## Ni2CoTa3Si3 [P3m1]
SG4 results
volume per atom: 14.9 Å³/atom

## AuAgNb16 [C2/m]
PBEsol results
remark: without LO-TO splitting
highest phonon wavenumber at q = 0 (without LO–TO splitting): 230 cm⁻¹

## Mg2BeSSe2 [Imm2]
PET-OMAD-S (machine-learned potential) results
incompressibility: 58 GPa

## Ca2ScAuS6 [Fm-3m], on the lattice of Ba2ScAuS6
HSE06 results
density of electronic states g(E) within roughly 0.2 eV on either side of the Fermi level: 0.298 states/eV per atom

## SnMgB4 [P6/mmm]
PBEsol results
formation energy: 0.23 eV atom⁻¹

## HfZr3Sb2P2 [P3m1]
r2SCAN results
density of electronic states g(E) within roughly 0.2 eV on either side of the Fermi level: 0.242 states/eV per atom

## Al3Au8CoTi4 [P4/mmm], external pressure of 8 GPa
r2SCAN results
density of electronic states g(E) within roughly 0.4 eV on either side of the Fermi level: 0.576 states/eV per atom
spin polarisation near the Fermi level: -2.04 %
highest spin magnetic moment among all atomic sites: 1.981 Bohr magnetons

## NaCoBa2N [P4/mmm]
PBEsol+DMFT results
max. long-lived d moment (PM state): 0.790 Bohr magnetons
largest instantaneous d-shell moment m_inst: 1.697 Bohr magnetons
quasiparticle mass renormalisation: 1.896

## Ga4Pb4GeS12 [P-421c], +3.6% biaxial strain parallel to (001)
r2SCAN results
volume per atom: 25.3 Å³/atom
expt.: unstrained Ga4Pb4GeS12 (P-421c): volume = 23.43 Å³/atom (293 K, diffraction)

## B2 CoAl [Pm-3m]
vdW-DF-cx results
elastic constant C44: 149.7 GPa
Poisson's ratio from the Hill-averaged bulk and shear moduli: 0.246
aggregate compressional wave velocity VP: 7.401 km s⁻¹
transverse sound velocity vt of the polycrystalline aggregate: 4.297 km s⁻¹
θD from elastic constants: 632.1 K
expt.: Debye temperature = 630 K (calorimetric, adiabatic low-temperature calorimetry)

## ScCaRaPO6 [F-43m]
PBEsol results
incompressibility: 178 GPa

## CdAg2Br2I2 [P1]
GFN1-xTB (tight binding) results
average electron effective mass: 0.53 m0

## LiH4PCO3 [P21/c], under uniaxial strain of +1.2% in the [010] direction
r2SCAN+D3(BJ)-ATM results
remark: doubtful: the cell may not be fully relaxed
hole effective mass (harmonic mean over directions): 3.958 m0
strain energy per atom: 0.124 meV atom⁻¹
uniaxial stress (tension positive): 0.319 GPa

## Pd3Te8 [R-3]
MACE-MPA-0 (machine-learned potential) results
elastic constant C44: 25.58 GPa
Poisson's ratio from the Hill-averaged bulk and shear moduli: 0.238
aggregate compressional wave velocity VP: 2.726 km s⁻¹
transverse sound velocity vt of the polycrystalline aggregate: 1.599 km s⁻¹
θD from elastic constants: 176.7 K

## NbLiO2 [P63/mmc], under uniaxial strain of -3% in the [1-100] direction
r2SCAN results
hole effective mass (harmonic mean over directions): 0.698 m0
strain energy per atom: 12.22 meV atom⁻¹
uniaxial stress (tension positive): -13.54 GPa

## GaAl3Ge4Se4 [C2/m]
LDA results
calculated energy band gap: 0.44 eV

## Ni2PtCo3W2 [Pmm2]
HSE12s results
density of electronic states g(E) within roughly 0.2 eV on either side of the Fermi level: 0.409 states/eV per atom

## BiSc2LiO6 [R3]
BEEF-vdW results
remark: doubtful
hole effective mass (harmonic mean over directions): 2.220 m0

## Pt2PdSe6 [P-31m], P-31m order with 67% unlike pairs
rVV10 results
density of electronic states g(E) within roughly 0.4 eV on either side of the Fermi level: 0.337 states/eV per atom

## LiLu2FeO6 [R-3], spins 120° spiral
r2SCAN results
highest spin magnetic moment among all atomic sites: 2.373 Bohr magnetons
energy referenced to the calculation started from parallel spins: -8.449 meV per Fe atom

## Cu2CdSnS4 [Pmm2]
PBEsol results
calculated density: 4.834 g/cm³
avg. NN distance rNN: 2.320 Å
a: 3.942 Å
b-axis length: 7.818 Å
lattice parameter c: 5.423 Å
⟨dNN⟩ (S site, 4-fold coordination): 2.391 Å
expt.: Cu2CdSnS4 (tetragonal, I-42m): density = 4.75 g/cm³

## TiHfSr2Se6 [P4mm], external pressure of 0.5 GPa
r2SCAN results
density of electronic states g(E) within roughly 0.2 eV on either side of the Fermi level: 0.141 states/eV per atom

## CoN [F-43m], -2% biaxial strain in the (110) plane
PBEsol+DMFT results
max. long-lived d moment (PM state): 0.268 Bohr magnetons
largest instantaneous d-shell moment m_inst: 1.632 Bohr magnetons
quasiparticle mass renormalisation: 1.446

## Ir2Cd2RbKCl12 [C2]
r2SCAN results
volume per atom: 29.0 Å³/atom